With rigid-ion Morse (force field), we obtain for orthorhombic ZnMg2O3 in Immm ((010) plane strained biaxially by -1%) an E(ε) − E(0) of 2.037 meV atom⁻¹ and an average in-plane stress (tensile positive) of -3.583 GPa.
With Stillinger-Weber (force field), we obtain for monoclinic ordered Cd0.25Hg0.25Zn0.5Te in Cm ([010] axis strained uniaxially by +2%) an E(ε) − E(0) of 2.197 meV atom⁻¹ and a longitudinal stress in uniaxial tension (+) or compression (−) of 1.144 GPa.
Calculations on cubic Al3Rh in Pm-3m with rev-vdW-DF2 yield an average volume per atom of 14.5 Å3/atom.
Calculations on tetragonal Ge3ZrO8 in P-4m2 with r2SCAN meta-GGA yield a ρ of 5.872 g/cm^3, a mean NN distance of 1.866 Å, a unit-cell parameter a of 3.308 Å, a length of lattice vector c of 11.29 Å and a mean distance d_avg of the 4 nearest atoms from the Ge site of 1.840 Å.
With r2SCAN meta-GGA, we obtain for an atomically thin sheet of InTe an ionization energy of 5.67 eV.
With PBE+U, we obtain for orthorhombic Fe2BaC2O7 in Cmcm a maximum site-projected spin moment of 3.670 Bohr magnetons.
With PET-OMat-S+D3(BJ) (machine-learned potential), we obtain for monoclinic GaLiSe2 in Cm an average volume per atom of 22.7 Å3/atom. As measured, GaLiSe2 (Pna21) has a volume of 22.98 Å³/atom (diffraction).
With r2SCAN meta-GGA, we obtain for hexagonal Mg2Ni in P6222 a D(E) averaged from about 0.4 eV below to about 0.4 eV above EF of 0.484 states/eV per atom.
Calculations on rhombohedral In3Te4 in R-3m ((0001) plane strained biaxially by +0.8%) with PBE+D3(BJ) yield an average volume per atom of 30.4 Å3/atom.
Calculations on PdTe2 in P-3m1 (+1% biaxial strain in the (0001) plane) with MACE-MPA-0 (machine-learned potential) (remark: without LO-TO splitting) yield an ω_max(Γ) of 151 1/cm.
Calculations on tetragonal Ta2Zr in I4/mmm ([001] axis strained uniaxially by +1.5%) with DFT (PBEsol) yield an average lateral strain of -0.541 %.
With PET-OMat-S (machine-learned potential), we obtain for TaNbTiN3 in P-62m an average volume per atom of 11.2 Å3/atom.
With mBJ, we obtain for rhombohedral ordered AlP0.5As0.5 in R3m a hole eff. mass (directional harmonic avg.) of 0.344 mₑ.
Calculations on trigonal Sn2NiAg in P-3m1 with r2SCAN meta-GGA yield a D(E) averaged from about 0.2 eV below to about 0.2 eV above EF of 0.414 states/eV per atom and an average Fermi velocity of 7.983 10⁵ m/s.
Calculations on orthorhombic InAu in Cmmm with DFT (PBE) yield an average volume per atom of 21.7 Å3/atom.
With DFT (PBE), we obtain for rhombohedral FeCuC2O6 in R-3 a maximum site-projected spin moment of 3.814 Bohr magnetons.
Calculations on monoclinic CoLi2GeO4 in P2/m ([010] axis strained uniaxially by +1%) with DFT (PBEsol) yield a unit-cell parameter a of 5.058 Å, a b lattice parameter of 2.887 Å, a length of lattice vector c of 5.174 Å, a ρ of 4.910 g/cm^3, a mean NN distance of 1.979 Å and a shortest bond length from Ge to its first coordination sphere of 1.875 Å.
Calculations on trigonal TiSiC2 in P3m1 with DFT-LDA yield an E_f of -0.10 eV/atom.
With PW91, we obtain for an atomically thin sheet of ordered W0.75Mo0.25S1.75Te0.25 (biaxial strain ε∥ = +1.2%) a conduction-band effective mass of 0.35 mₑ.
Calculations on wurtzite ZnO in P6_3mc ([11-20] axis strained uniaxially by -1.5%) with Tersoff (force field) yield an E(ε) − E(0) of 1.457 meV atom⁻¹ and a longitudinal stress in uniaxial tension (+) or compression (−) of -2.839 GPa.
Calculations on BiTaSe4 in Cmmm with DFT (PBE) yield an average volume per atom of 28.8 Å3/atom.
With revPBE+D3, we obtain for orthorhombic SiO2 in Ima2 (under biaxial strain of +1.5% in the (001) plane, other dimensions fixed) (remark: doubtful: it relaxed to a cell whose proportions differ from the given one's by over 8%) a hole eff. mass (directional harmonic avg.) of 3.247 mₑ, an E(ε) − E(0) of 3.656 meV atom⁻¹ and an average in-plane stress (tensile positive) of 2.300 GPa.
Calculations on rhombohedral BiFeO3 in R3c (at 8 GPa) with r2SCAN meta-GGA yield a unit-cell parameter a of 5.502 Å, a length of lattice vector c of 13.39 Å, a ρ of 8.878 g/cm^3, a mean NN distance of 2.007 Å, a shortest bond length from Bi to its first coordination sphere of 2.316 Å and a ΔV/V0 of -5.745 %. As measured, BiFeO3 (rhombohedrally distorted perovskite, R3c) at ambient pressure has a = 5.58, c = 13.867 Å (bulk, hexagonal axes). As measured, BiFeO3 (perovskite, R3c) at ambient pressure has a density of 8.331 g/cm³ (from unit-cell volume).
With PW91, we obtain for dyscrasite (Ag3Sb) in Pmm2 (under biaxial strain of +2% in the (100) plane, other dimensions fixed) a D(E) averaged from about 0.2 eV below to about 0.2 eV above EF of 0.321 states/eV per atom.